Simulation summary

KCdSb (No. 129) by r2SCAN+SOC -> volume 32 Å³/atom
CsCl-type CoTi by PET-OMat-S (machine-learned potential) -> volume 13 Å³/atom
indium metal (No. 139) by LDA -> volume 25 Å³/atom [observed: volume = 26.14 Å³/atom (diffraction)]
TaAsCl (No. 187), P-6m2 ordering, 33% unlike pairs by PBE+D3(BJ) -> volume 19 Å³/atom
SiSI2 (No. 12), uniaxially strained by +1.5% along [010] by rVV10 -> volume 32 Å³/atom
CaCu5-type YCu5 (No. 191) by optB88-vdW -> volume 15 Å³/atom [observed: volume = 14.81 Å³/atom (diffraction)]
CrMnO4 (No. 11), uniaxially strained by +1.6% along [001] by PBEsol -> volume 10 Å³/atom [observed: unstrained CrMnO4 (Cmcm): volume = 12.84 Å³/atom (298 K, diffraction)]
Mg4TiSiO8 (P3m1) by PBEsol -> volume 11 Å³/atom
magnesium metasilicate (No. 12) by MACE-MPA-0 (machine-learned potential) -> volume 9 Å³/atom [observed: MgSiO3 (Pbca): volume = 10.41 Å³/atom (diffraction)]
GST-124 (No. 166) by MACE-MPA-0 (machine-learned potential) -> volume 30 Å³/atom
Sn2OF2 (No. 12), -1% isotropic strain within the (001) plane by LDA -> volume 17 Å³/atom [observed: unstrained Sn2OF2 (C2/m): volume = 18.87 Å³/atom (diffraction)]
RuNi2Si6 (No. 164) by PET-OMat-S (machine-learned potential) -> volume 14 Å³/atom